Computed values

Compound	Symmetry	Case	Theory	Remark	Result	observed
Ti$_2$Cl$_3$Br$_3$	Pm	-	PBE+D3(BJ)	doubtful	N(E) within ~0.4 eV of E$_F$ 0.487 states/eV per atom	-
Ag$_3$SBr	R32	-	LDA	-	energy relative to the R3 phase 39.10 meV per atom	-
WC-type CrC	-	-2% (0001) biaxial strain	PBEsol	-	lowest Γ-point phonon frequency excluding acoustic modes (imaginary reported as negative) 606.9 cm⁻¹	-
YTe	P-6m2	+1.5% biaxial strain in the (0001) plane	SCAN	-	volume per atom 30 Å^3/atom	unstrained YTe (Fm-3m): volume = 28.30 Å³/atom (diffraction)